PBEsol predicts that ordered In0.5Ga0.5N in P3m1 (-2% axial strain in the [0001] direction) has a calculated smallest direct gap of 0.417 eV. As measured, In0.5Ga0.5N (alloy, wurtzite, P63mc) has a band gap of 1.75 eV (film, 295 K, optical absorption).
HSE06 predicts that Pt3Al in Pm-3m (-2.25% axial strain in the [111] direction) has a volume of 14.5 Å³/atom.
r2SCAN gives ordered In0.4Ga0.6Sb in Imm2 a lowest optical phonon at the zone centre (negative if imaginary) of 38.29 cm⁻¹, a mean lattice thermal conductivity at 300 K of 11.89 W/(m K) and a mean lattice thermal conductivity at 300 K with a single isotope of each element of 12.00 W/(m K).
PBEsol predicts that KNaPb2Br6 in R3 has an electron effective mass of 0.61 m_e.
PBEsol+D3(BJ) gives Al3BN2P2 in P-4m2 (remark: doubtful: the gap is so narrow that the bands may be inverted) a hole mass (harmonic mean over directions) of 0.426 m_e.
PBEsol predicts that VAg2 in Cmcm (remark: not the ground state) has a magnetic moment of 0.57 μB/atom.
PBEsol predicts that Ca4Zn2SbAsBi2 in Cm has a formation energy of -0.78 eV/atom.
PET-OMAD-S (machine-learned potential) gives Rh2PdAuNi4Ge4 in I4mm (ε_biax = +1.6% in the (001) plane, all other strains zero) an energy relative to the unstrained cell of 8.038 meV/atom and a mean in-plane stress, positive in tension of 5.844 GPa.
r2SCAN predicts that ordered Ti0.5Zr1.5Ga in Fmm2 (lattice fixed to that of HfZr3Ga2) has a calculated band gap of 0.00 eV.
PBEsol gives Cd2Sn3O8 in C2/m (pressurized to 6 GPa) (remark: without LO-TO splitting) a highest zone-center phonon of 654 cm-1.
r²SCAN+SOC gives La2GaSi3 in Pmm2 a volume of 22.1 Å³/atom.
DSH predicts that Ba4AsI5 in C2/m has a calculated smallest direct gap of 3.267 eV.
r2SCAN predicts that MgIrAgAl in F-43m (lattice fixed to that of MgIrRhAl) has a mean distance to the nearest neighbour of 2.620 Å and a mean distance from the Ag site to its 8 nearest neighbours of 2.620 Å.
HSE06 gives NiZnGa in Imma a formation energy of -0.30 eV/atom.
vdW-DF2 predicts that HfPdNiGa in F-43m has a formation energy of -0.49 eV/atom.
PBEsol predicts that Ca2AuAs in R3m has a formation energy of -0.82 eV/atom.